First-principles data

Compound	Symmetry	Functional	Result	experiment
chromium plutonium sulfide Cr4PuS8	R-3m	HSE06	theoretical min. direct gap 0.25 eV	-
Mg2OSe	Pmmn	GW (G0W0 from r²SCAN)	theoretical min. direct gap 4.57 eV; Z factor at the valence band edge 0.80; quasi-particle pole strength at the conduction band bottom 0.83; theoretical band gap with SOC 4.50 eV; theoretical direct band gap with SOC 4.53 eV	-
Lu2O2Se	P-3m1	HSE06	theoretical min. direct gap 3.11 eV; theoretical band gap with SOC 2.86 eV; theoretical direct band gap with SOC 2.95 eV	-
Fr3H2Br	P-3m1	HSE06	theoretical min. direct gap 3.38 eV; theoretical band gap with SOC 3.23 eV; theoretical direct band gap with SOC 3.35 eV	-
Cs2NaCmI6	Fm-3m	r²SCAN+rVV10	theoretical min. direct gap 2.90 eV	-
Ba2CeFe2O6	R-3m	r²SCAN+U	theoretical min. direct gap 1.56 eV	-
copper iron chloride CuFe2Cl8	C2/m	HSE06	theoretical min. direct gap 2.44 eV	-
Sr2ZnMoO6	C2/m	HSE06	theoretical min. direct gap 3.77 eV; theoretical band gap with SOC 3.60 eV	Sr2ZnMoO6 (I4/m): band gap = 2.7 eV (powder, diffuse reflectance)
KAsBrF3	P-1	HSE06	theoretical min. direct gap 5.20 eV; theoretical band gap with SOC 5.04 eV	-
Li3VO4·6H2O	R3	HSE06	theoretical min. direct gap 5.81 eV; theoretical band gap with SOC 5.78 eV	-
Ac2H4Te	R-3m	HSE06	theoretical min. direct gap 3.41 eV; theoretical band gap with SOC 2.93 eV; theoretical direct band gap with SOC 3.13 eV	-
barium actinium iridium oxide Ba4AcIr3O12	C2/m	r2SCAN	theoretical min. direct gap 0.20 eV	-
KIF2	R-3m	HSE06	theoretical min. direct gap 3.11 eV; theoretical band gap with SOC 2.76 eV; theoretical direct band gap with SOC 2.81 eV	-
Ba3SnTeS4	Cmcm	HSE06	theoretical min. direct gap 2.79 eV; theoretical band gap with SOC 2.60 eV; theoretical direct band gap with SOC 2.64 eV	-
Rb4SeS	P4/mmm	r²SCAN+rVV10	theoretical min. direct gap 2.19 eV	-
RbBi3O4I2	Amm2	HSE06	theoretical min. direct gap 3.03 eV; theoretical band gap with SOC 2.01 eV; theoretical direct band gap with SOC 2.24 eV	-
GdAlO3 perovskite	-	HSE06	theoretical min. direct gap 6.83 eV	optical gap = 7.08 eV (host exciton energy)
thallium cerium bismuth sulfide Tl3CeBi2S6	C2/m	HSE06	theoretical min. direct gap 1.92 eV	-
(NH4)2RuCl6	Fm-3m	HSE06	theoretical min. direct gap 1.84 eV	-
thallium copper oxide TlCuO	I-4m2	HSE06	theoretical min. direct gap 1.69 eV; theoretical band gap with SOC 1.30 eV; theoretical direct band gap with SOC 1.58 eV	-
lithium lead vanadium oxide LiPbVO5	C2/c	r2SCAN	theoretical min. direct gap 2.08 eV; theoretical band gap with SOC 2.00 eV	-
PbInS2Cl	P2_1/m	HSE06	theoretical min. direct gap 2.62 eV; theoretical band gap with SOC 2.24 eV; theoretical direct band gap with SOC 2.54 eV	-
rubidium magnesium chloride Rb2MgCl4	I4/mmm	HSE06	theoretical min. direct gap 6.58 eV; theoretical band gap with SOC 6.36 eV	-
H-form P4O10	-	HSE06	theoretical min. direct gap 7.74 eV; theoretical band gap with SOC 7.71 eV	P4O10 (amorphous): optical gap = 8.6 eV (UV absorption edge)